First-principles data

1. Zn2Pt3, (0001) film, around 11 Å thick, {111} surface in the parent cubic setting: DFT-PBEsol work function φ 5.2 eV
2. delafossite PdCoO2 [R-3m], (11-20) surface, 8.4 Å film: DFT (LDA) work function φ 4.8 eV [lab value: PdCoO2 (R-3m): work function 7.8 eV (single crystal, (0001) face, scanning tunnelling microscopy)]
3. Fe2Co2Ni [R3m], (11-20) surface, 3.7 Å film: DFT-HSE06 (remark: doubtful) work function φ 3.9 eV
4. (100)-oriented Cu3Ni4 surface [I4/mmm, tetragonal], 3.7 Å thick film: DFT-r2SCAN work function φ 4.4 eV
5. (110)-oriented SnPdRhHf surface [F-43m, cubic], 4.6 Å thick film: DFT-HSE06 work function φ 4.0 eV
6. (110)-oriented AlRu2Ti surface [P4/mmm, tetragonal], 8.5 Å thick film: r2SCAN+rVV10 work function φ 4.7 eV
7. (001)-oriented TaAsTe surface [Immm, orthorhombic], 12.9 Å thick film: r2SCAN+SOC work function φ 4.8 eV
8. Pd2Al [Pnma], (001) surface, 7.8 Å film: DFT-HSE06 work function φ 4.4 eV
9. HfSHBr, Ta on the Hf site in a sheet, sublattice concentration 1/9: TASK (remark: doubtful) work function φ 4.9 eV
10. (110)-oriented PtRh5 surface [P4/mmm, tetragonal], 3.8 Å thick film: vdW-DF-cx work function φ 5.2 eV
11. (11-20)-oriented La3Te2S surface [P-3m1, trigonal], 8.6 Å thick film: TASK work function φ 1.9 eV
12. RhTi, (001) film, around 8 Å in thickness: DFT (LDA) work function φ 4.3 eV
13. (001)-oriented ZrY2As3 surface [I4/mmm, tetragonal], 16.8 Å thick film: DFT-r2SCAN work function φ 3.2 eV
14. Ir3Si, (101) film, thickness ≈ 11 Å, Ru substituted for the outermost Ir: DFT-HSE06 work function φ 4.9 eV
15. (010)-oriented Ti3Zr2Ge4 surface [P2_1/c, monoclinic], 6.9 Å thick film: DFT-r2SCAN work function φ 3.3 eV
16. (11-20)-oriented CuAg6 surface [R-3, rhombohedral], 11.2 Å thick film: DFT-r2SCAN work function φ 4.2 eV
17. (100)-oriented Nb5Ta6 surface [C2/m, monoclinic], 11.7 Å thick film: DFT-HSE06 work function φ 3.4 eV
18. (110)-oriented Zn5Sc4Ca surface [P4/mmm, tetragonal], 4.7 Å thick film: DFT-PBEsol work function φ 3.5 eV
19. (100)-oriented Sn2Ru surface [I4/mcm, tetragonal], 9.5 Å thick film: DFT-PBEsol work function φ 4.3 eV
20. (110)-oriented Rh5Ru4 surface [I4/mmm, tetragonal], 11.3 Å thick film: optB88-vdW work function φ 5.3 eV
21. V3W3Mo [P-1], (100) surface, 9.2 Å film: DFT-r2SCAN work function φ 4.1 eV
22. VTe2 [R3m, rhombohedral], sheet, 4-layer-thick film: DFT (LDA) (remark: doubtful) work function φ 5.3 eV [lab value: VTe2 (P-3m1): work function 4.7 eV (film, 1 layer, (001) face, 300 K, synchrotron photoemission)]
23. (001)-oriented Sc2Ti2CBi2 surface [I4/mmm, tetragonal], 7.4 Å thick film: DFT-r2SCAN work function φ 3.1 eV
24. (11-20)-oriented SnRh2Mg4Ge surface [P-6m2, hexagonal], 8.8 Å thick film: DFT-r2SCAN work function φ 4.2 eV
25. (11-20)-oriented ZnCr4C2P surface [P-6m2, hexagonal], 4.3 Å thick film: DFT (LDA) work function φ 4.5 eV
26. (010)-oriented Ru3TiP2 surface [Pmc2_1, orthorhombic], 13.6 Å thick film: DFT-r2SCAN work function φ 4.0 eV
27. Mo2Ta5, (0001) film, around 13 Å thick, {111} surface in the parent cubic setting: DFT-r2SCAN work function φ 3.6 eV
28. (100)-oriented Sc5SiTe4 surface [I4/m, tetragonal], 9.1 Å thick film: HSE12s work function φ 3.2 eV
29. (11-20)-oriented Cu2MgBa surface [R-3m, rhombohedral], 9.0 Å thick film: HSE12s work function φ 2.8 eV
30. Ag2Al [Cm], (010) surface, 7.3 Å film: DFT-HSE06 work function φ 4.3 eV
31. (001)-oriented orthorhombic NbSrO3 surface, 5.7 Å thick film: DFT-HSE06 work function φ 2.5 eV
32. WRuCu2Al6 [Amm2], (010) surface, 6.4 Å film: SOGGA work function φ 4.5 eV